[r2SCAN] Pb2ZnTeO6 (space group R-3, rhombohedral): computed band-gap energy = 2.0 eV
[r2SCAN] AgMnO2 (space group C2/m): computed E_g (direct) = 1.05 eV
[r2SCAN+rVV10] CuFeSiO4 (space group I-4, tetragonal): computed E_g (direct) = 0.65 eV
[r2SCAN] Na2AuTl (space group Pnma), no spin: volume = 24 Å3/atom
[r2SCAN] Cs3CrO4Cl (space group I4/mcm, tetragonal): volume = 26 Å3/atom
[the RPA on the volume (on PBEsol's orbitals)] ordered Cs0.5Li0.5F (space group C2/c, monoclinic): RPA equilibrium volume = 17.77 Å3/atom; vs experiment: volume 17.88 Å³/atom (diffraction)
[r2SCAN+rVV10] NiNbTe2 (space group Pmna, orthorhombic): volume = 23 Å3/atom
[r2SCAN+D3] LiAlTe2 (space group R3m, rhombohedral): total magnetic moment per atom = 0.0 μ_B/atom
[r2SCAN] RuIrZn2 (space group P4/mmm, tetragonal): density = 12.65 g/cm³, cohesive energy (E_coh) = 4.07 eV/atom, D(E_F) = 0.70 per eV per atom
[PBE+U] Cu2Ni3O5 (space group C2/m, monoclinic): E_f = -1.0 eV/atom
[r2SCAN] Ca2Mn5Ga3 (space group I4/mmm, tetragonal) (remark: the magnetic order is undecided): energy of the lowest non-ferromagnetic order relative to the ferromagnetic state = -96 meV per magnetic atom
[r2SCAN] CaCuO2 (space group Cmcm, orthorhombic): computed band-gap energy = 1.2 eV; vs experiment: CaCuO2 (P4/mmm): band gap 1.5 eV
[r2SCAN] CuN2I2 (space group C2/m, monoclinic): E_f = 0.0 eV/atom
[LDA] MoCoB (space group Pnma, orthorhombic), compare: mixture: volume in the local-density approximation = 9.76 Å3/atom, formation energy in the local density approximation = -0.533 eV/atom; vs experiment: volume 10.26 Å³/atom (diffraction)